According to vdW-DF, In₂AsP in P-4m2, tetragonal has an energy of formation of 0.1 eV/atom.
According to HSE06@PBE, GeSi₂N₄ in Pm, monoclinic has a calculated smallest direct gap of 5.306 eV.
According to SevenNet-l3i5 (machine-learned potential), Ag₄PdAuSn₂ in Pm, monoclinic has a volume of 19 Å³/atom.
Experiment gives C (diamond, Fd-3m) at ambient pressure a hole mass of 0.75 m_e (298 K). At the DFT-PBEsol level, cubic diamond (C) (external pressure of 4 GPa) shows a hole mass (harmonic mean over directions) of 0.340 m_e.
According to WC, MgHg₃Zn₂S₆ in P3m1, trigonal has a calculated smallest direct gap of 0.231 eV.
As measured, unstrained HgTe (coloradoite, F-43m) has a density of 8.07 g/cm³ (natural mineral). According to DFT-PBE, HgTe in F-43m, cubic (+0.8% uniaxial deformation along [110]) has a density of 7.373 g/cm³, a mean distance to the nearest neighbour of 2.883 Å, a shortest distance from Te to its first shell of neighbours of 2.883 Å, a longest distance from Te to its first shell of neighbours of 2.887 Å and a mean transverse strain of -0.266 %.
According to HSE03, a 2D form of SnSSe has a calculated band gap of 1.5 eV.
At the DFT-PBEsol level, Hf3TiC4 in Pmmm (+1% biaxial strain in the (001) plane) shows a volume of 12 Å³/atom.
According to DFT (LDA), Cr4CN3 in Cmmm has an energy of formation of -0.4 eV/atom.
At the DFT-PBE level, Cd2OTe in P3m1 (at 2 GPa) shows a change in volume of -4.006 %.
At the MACE-MPA-0 (machine-learned potential) level, Sr₂FeNbO₆ in P4/mmm, tetragonal shows a volume of 13 Å³/atom.
According to PBE+D3(BJ), WMoSe₆ in Pmma, orthorhombic (external pressure of 0.5 GPa) has a lattice constant a of 9.210 Å, a lattice constant b of 9.171 Å, a lattice constant c of 5.959 Å, a density of 4.973 g/cm³, a mean distance to the nearest neighbour of 2.342 Å and a shortest distance from Mo to its first shell of neighbours of 2.244 Å.
According to DFT (LDA), IrO2 in P42/mnm has a lowest optical phonon at the zone centre (negative if imaginary) of 165.5 cm⁻¹.
At the PBE+U level, AuCoO₃ in Cmcm, orthorhombic shows an energy of formation of -0.7 eV/atom.
At the PET-OMAD-S (machine-learned potential) level, a 2D form of InBiSTe₂ shows a lowest optical phonon at the zone centre (negative if imaginary) of 27.34 cm⁻¹.
At the optB86b-vdW level, MnCoSi in P6₃/mmc, hexagonal shows a net moment of 0.8 μB/atom.
According to DFT-PBE, TaNbN₂ in Ama2, orthorhombic has a density of 11.46 g/cm³, a mean distance to the nearest neighbour of 2.229 Å, a lattice constant a of 5.782 Å, a lattice constant b of 5.912 Å and a lattice constant c of 10.24 Å.
According to DFT-PBE, Pd₄S₅F₃ in Imm2, orthorhombic (external pressure of 12 GPa) has a calculated band gap of 0.0 eV.
At the DFT (r2SCAN) level, ZrTaNbSi₆ in P2, monoclinic shows an energy of formation of -0.5 eV/atom.
According to DFT-PBE, Ga3Al2P2Sb3 in Imm2 (remark: doubtful: it includes the strain energy of another functional's geometry) has an energy of formation of -0.2 eV/atom.
According to DFT (r2SCAN), HfZr₅C₃N₃ in Cm, monoclinic has a volume of 12 Å³/atom.
In the lab, LiCrO2 (R-3m) shows a volume of 8.76 Å³/atom (diffraction). According to SevenNet-0 (machine-learned potential), LiCrO₂ in C2/m, monoclinic has a volume of 9 Å³/atom.
According to DFT-PBE, Sr₃Hf₂NbO₉ in P4/mmm, tetragonal has an energy of formation of -3.2 eV/atom.
At the DFT-PBEsol level, Hg₂STe in P4/nmm, tetragonal (external pressure of 3 GPa) shows a volume of 23 Å³/atom.
At the DFT (r2SCAN) level, HfRh₃ in Pm-3m, cubic ((001)-plane biaxial strain: -1.2%) (remark: without LO-TO splitting) shows a top optical phonon of 216 cm-1.
At the DFT-PBE level, GeAs2S4 in Pnma shows a density of 3.601 g/cm³, a mean distance to the nearest neighbour of 2.364 Å, a lattice constant a of 9.819 Å, a lattice constant b of 3.659 Å, a lattice constant c of 18.01 Å and a mean distance from the Ge site to its 6 nearest neighbours of 2.819 Å.
At the DFT (r2SCAN) level, a 2D form of W₂S₃Se (uniaxially strained by +2% along a shortest lattice vector) (remark: doubtful) shows an ionization energy of 5.5 eV.
At the DFT-PBEsol level, rhombohedral Sb in R-3m (remark: doubtful: the k-mesh, or the interpolation on it, may be too coarse) shows a density of states within about 0.4 eV of the Fermi level of 0.198 states/eV per atom.
According to MEAM (force field), fcc Ca (remark: doubtful) has an energy relative to the I4/mmm structure of -26.20 meV/atom.
At the r2SCAN0 level, LaLuScAlO6 in R3 shows a calculated smallest direct gap of 6.601 eV.
At the DFT-PBEsol level, a 2D form of InSbSeTe₂ (in the unit cell of BiSbSeTe₂) shows a lowest optical phonon at the zone centre (negative if imaginary) of 25.02 cm⁻¹.
According to DFT (r2SCAN), HfSn₂SiO₈ in Pmmm, orthorhombic has a lattice constant a of 3.084 Å, a lattice constant b of 6.564 Å, a lattice constant c of 6.643 Å, a density of 7.062 g/cm³, a mean distance to the nearest neighbour of 1.953 Å and a shortest distance from Hf to its first shell of neighbours of 2.004 Å.